Calculated properties

Task: estimate the r²SCAN-L result for SrCoInO₆ [P3̄1c, no. 163].
Answer: density of states within about 0.4 eV of the Fermi level 0.644 states/eV per atom, spin polarisation near the Fermi level -99.12 % and largest spin moment on one atom 1.209 μB

Q: What does r²SCAN+rVV10 give for Sn₂MnSe₃S₃ [Cm, no. 8]?
A: The largest spin moment on one atom is 3.445 μB.

Task: estimate the r2SCAN meta-GGA result for Ta₃NbMo₂ [I4/mmm, no. 139] (I4/mmm order with 56% unlike pairs).
Answer: energy of formation -0.1 eV per atom

Q: What does MS0 give for Ni₇Al [I4/mmm, no. 139]?
A: The density of states within about 0.2 eV of the Fermi level is 0.646 states/eV per atom, the spin polarisation near the Fermi level is -43.74 % and the largest spin moment on one atom is 0.828 μB.

Task: estimate the DFT (PBEsol) result for CdNbO3 [R-3].
Answer: volume 15 Å³ per atom

Q: What does r2SCAN meta-GGA give for TaMo₂Si₃C₆ [P3m1, no. 156]?
A: The energy of formation is 0.0 eV per atom.

Task: estimate the DFT (PBEsol) result for Ga₄BP₄Sb [R3m, no. 160].
Answer: density of states within about 0.2 eV of the Fermi level 0.120 states/eV per atom

Task: estimate the DFT (PBEsol) result for Na₂WF₆ [Immm, no. 71].
Answer: volume 12 Å³ per atom

Task: estimate the revTPSS result for YTiF₆ [Fm3̄m, no. 225].
Answer: net moment 0.1 μB per atom

Task: estimate the DFT (PBEsol) result for CuAl₃P₂Se₂ [P4̄m2, no. 115].
Answer: mean electron mass 0.40 electron masses

Q: What does DFT (PBEsol) give for U₂Zr [P6/mmm, no. 191]?
A: The density of states within about 0.2 eV of the Fermi level is 2.042 states/eV per atom, the mean Fermi velocity is 1.954 10⁵ m/s, the shear modulus (Hill average) is 83.31 GPa, the Young's modulus (Hill average) is 203.8 GPa, the elastic constant C11 is 229.8 GPa and the elastic constant C12 is 97.87 GPa.

Q: What does DFT-LDA give for C₄H₄I₂ [P1̄, no. 2]?
A: The mean electron mass is 1.83 electron masses.

Task: estimate the SevenNet-0 (machine-learned potential) result for Pb₇STe₆ [C2/m, no. 12] (+0.5% biaxial strain in the (001) plane).
Answer: energy relative to the unstrained cell 0.360 meV/atom and mean in-plane stress, positive in tension 0.336 GPa

Task: estimate the HSE06 hybrid DFT result for MgMoO₄ (magnesium molybdate) [I4₁/a, no. 88].
Answer: calculated smallest direct gap 3.917 eV
Experimentally, MgMoO4 (C2/m) has a band gap of 4.97 eV (single crystal, optical absorption edge).

Q: What does PBEsol+D3(BJ)+U give for a nanosheet of Au₂BrI (remark: doubtful)?
A: The electron affinity is 5.2 eV.

Q: What does r2SCAN meta-GGA give for NaCrTe₂ [R3̄m, no. 166] (on the lattice of AgCrTe2)?
A: The net moment is 0.8 μB per atom.
Experimentally, unstrained NaCrTe2 (P-3m1) has a saturation moment per atom of 0.65 μB (single crystal, in a saturating field, 2 K, SQUID magnetometry).